Calculated properties

| Formula | Symmetry | System | Method | Remark | Result | experimental value |
|---|---|---|---|---|---|---|
| triclinic Ga6In2AsSe7 | P1 | closely spaced impurity pair | r2SCAN+D3(BJ) | - | lattice constant a 7.690 angstrom; lattice parameter b 7.709 angstrom; lattice parameter c 16.16 angstrom; closest separation of the As atom pair 2.835 angstrom | - |
| MoVS3Se | Pmm2 | neutral Mo-on-V antisite (next to 2 S and 4 Se), 24-atom cell, from the pure elements | LDA | doubtful: it includes the strain energy of another functional's geometry | formation energy -0.2 eV | - |
| Pd3Ag2Hg2 | C2/c | - | PBEsol | - | mean density of states in a window of roughly ±0.4 eV centred on E_F 0.339 states/eV per atom | - |
| TiRhCu2 | I4/mmm | (100) surface, 7.1 Å film | r2SCAN | - | mean nearest-neighbour distance 2.454 angstrom; height difference between the highest and lowest nuclei in the film 5.275 angstrom; shortest nearest-neighbor distance 2.393 angstrom | - |
| orthorhombic Zn2NiSc3(010) surface | Cmmm | 6.9 Å thick film | PBEsol | - | E_surf 1.6 J/m^2 | - |
| monoclinic Tl4SrBaS4 | P2/m | - | BEEF-vdW | - | harmonic average of the effective mass of holes over crystal directions 0.444 m_e; Voigt–Reuss–Hill shear modulus 9.42 GPa; Young's modulus (Voigt–Reuss–Hill average) 22.58 GPa; maximum zone-centre phonon frequency ω_max of the modelled cell 228.2 cm⁻¹; Poisson's ratio (Voigt–Reuss–Hill average) 0.198; isotropic aggregate V_P 2.082 km/s | - |
| trigonal In3NiPd(11-20) surface | P-3m1 | 8.9 Å thick film | HSE12s | - | theoretical band gap 0.0 eV | - |
| cubic Ni7Co | Fm-3m | - | PET-OMat-S (machine-learned potential) | - | bulk modulus 195 GPa | - |
| CsCl-type AlPd | - | Na substitutional on Pd, on 1 of 16 sublattice sites | LDA+SOC | - | mean density of states in a window of roughly ±0.4 eV centred on E_F 0.326 states/eV per atom | - |
| tetragonal RuLaCa2Sr | P4/mmm | neutral antisite La on the Ru sublattice, relative to the pure elements, supercell of 30 atoms | HSE06 | doubtful: it includes the strain energy of another functional's geometry | formation energy 1.9 eV | - |
| monoclinic AgRuO4 | C2/c | Mn substitutional on Ru, on 1 of 4 sublattice sites | HSE06 | - | substitutional energy -0.4 eV | - |
| tetragonal GaRhO4(100) surface | I41md | 9.5 Å thick film | HSE06 | doubtful: it includes the strain energy of another functional's geometry | E_surf 1.2 J/m^2 | - |
| TiRuO4 | P21/c | (001) surface, 9.7 Å film | LDA | - | mean density of states in a window of roughly ±0.2 eV centred on E_F 0.456 states/eV per atom | - |
| CsPbBr3 | Cmcm | - | HSE06 | - | cell volume per atom 40 Å3/atom | CsPbBr3 (Pnma): volume = 39.83 Å³/atom (diffraction) |
| monoclinic SnLa3O3 | C2/m | - | HSE06 | doubtful: the average over energy may be far from the value at the Fermi level itself, and can even change the other way | mean density of states in a window of roughly ±0.4 eV centred on E_F 0.169 states/eV per atom | - |
| Ta3W3C2N4 | P3m1 | neutral C vacancy (next to 6 W), 48-atom cell | PBEsol | - | mean density of states in a window of roughly ±0.4 eV centred on E_F 0.231 states/eV per atom | - |